IrO2 [P42/mnm] by GGA-PBEsol -> formation energy -0.89 eV/atom; vs observed: formation enthalpy -243 kJ/mol (298 K, Barin thermochemical tables)
Ni3Sn2Sb2 [C2/m, #12], (001) surface, 15.4 Å film by GGA-PBE -> work function 4.42 eV
TiTaC2 [R-3m], N substituting for C, 1 in 14 by SCAN (remark: doubtful: it includes the strain energy of another functional's geometry) -> substitution energy -1.43 eV
CdHgTe2 [P3m1], (11-20) surface, 6.9 Å film by GGA-PBEsol -> surface energy 0.20 J/m2
In4Te2SeS [P3m1] by PBE+D3(BJ) -> lattice constant a 4.147 Å, lattice constant c 16.89 Å
Hf2SnS6, neutral Sn-on-S antisite (next to 2 Hf and 1 Sn) in a sheet, 27-atom cell by r²SCAN (remark: doubtful) -> work function 5.46 eV
MoSeTe [P-3m1, #164], isolated sheet, 3 layers by HSE06@PBE (remark: doubtful) -> electron affinity 4.08 eV
SnO2, isolated sheet by GGA-PBEsol -> ionization energy 8.40 eV
Nb2GaC [P63/mmc], neutral H interstitial, 32-atom cell, from the pure elements by rev-vdW-DF2 (remark: doubtful: it includes the strain energy of another functional's geometry) -> formation energy 0.45 eV
Mg6S2Se3Te [P3m1, #156], Se-site Cl (site 1 of 3), 1 in 12 by r2SCAN+rVV10 (remark: doubtful: the moment doesn't fit the electron count, so bands are partly filled on this k-mesh) -> computed widest gap near the Fermi level 1.729 eV, computed gap between filled and empty levels 0.000 eV
hcp Ni [P63/mmc], (10-10) surface, 12.9 Å film by WC -> density of states within about 0.2 eV of the Fermi level 2.002 states/eV per atom, spin polarisation near the Fermi level -82.32 %, largest spin moment on one atom 0.728 μB
GaAlBAs3 [P3m1, #156] by HSE06@PBE -> computed widest gap near the Fermi level 0.985 eV, computed gap between filled and empty levels 0.985 eV
InAl2GaPAs3 [Pm, #6] by r²SCAN -> volume 23.4 Å³/atom
PdZnAl [F-43m, #216], (110) surface, 4.1 Å film by MACE-MPA-0 (machine-learned potential) -> surface energy 0.87 J/m2
KSbS2 [C2/c, #15] by GGA-PBE -> volume 31.1 Å³/atom
CrGeTe2 [P-3m1, #164], (10-10) surface, 14.4 Å film by LDA (remark: doubtful: it includes the strain energy of another functional's geometry) -> surface energy 0.45 J/m2
MgHf [R-3m, #166], neutral missing Mg atom, 32-atom cell by GGA-PBEsol -> density of states within about 0.4 eV of the Fermi level 0.826 states/eV per atom
InSb, (110)-cut slab, about 9 Å thick, with N for the outermost Sb by r²SCAN -> work function 4.61 eV
TaW2CN2 [Amm2, #38] by MACE-MPA-0 (machine-learned potential) (remark: without LO-TO splitting) -> highest zone-center phonon frequency 536 cm-1
AlGa5P6 [P31m, #157] by GGA-PBE -> energy of mixing from GaP and AlP in the P63mc structure 1.512 meV/atom
MnPS3 [C2/m] by TPSS -> largest spin moment on one atom 4.252 μB; vs observed: ordered moment 4.43 μB (for Mn, by neutron diffraction)
Ta4VC5 [Immm], (010) surface, 8.8 Å film by GGA-PBE -> density of states within about 0.2 eV of the Fermi level 0.378 states/eV per atom
In3AsP2 [P4mm] by PET-OMAD-S (machine-learned potential) -> formation energy -0.03 eV/atom
HfRe2 [P63/mmc, #194], (10-10) surface, 13.6 Å film by PET-MAD-S 1.6 (machine-learned potential) -> surface energy 3.09 J/m2
orthorhombic SiS2 [Ibam], In substituting for Si, 1 in 16 by LDA (remark: doubtful) -> net spin moment of the cell 0.331 μB, largest spin moment on one atom 0.041 μB
TiMoCo [Ima2, #46], (010) surface, 5.8 Å film by GGA-PBEsol -> mean distance to the nearest neighbour 2.400 Å, distance between the film's outermost nuclei 4.451 Å, shortest distance between two atoms 2.315 Å
211 MAX phase Nb2AlC by PET-OMAD-S (machine-learned potential) -> volume 14.3 Å³/atom
rock-salt HfN [Fm-3m, #225], neutral missing Hf atom, 32-atom cell, Hf-rich by PET-OMat-S (machine-learned potential) -> formation energy 2.01 eV
Hf2TiC3 [I4/mmm, #139] by optB86b-vdW -> density of states within about 0.4 eV of the Fermi level 0.152 states/eV per atom
Hf4Se5S3, isolated sheet by HSE -> electron affinity 4.89 eV
Sc5GaN6 [C2/m, #12], (100) surface, 20.3 Å film by WC (remark: doubtful: it includes the strain energy of another functional's geometry) -> surface energy 1.25 J/m2
CuBrI [P-4m2, #115], Br-site Te, 1 in 8 by PET-OMat-S (machine-learned potential) (remark: doubtful: it includes the strain energy of another functional's geometry) -> substitution energy 1.00 eV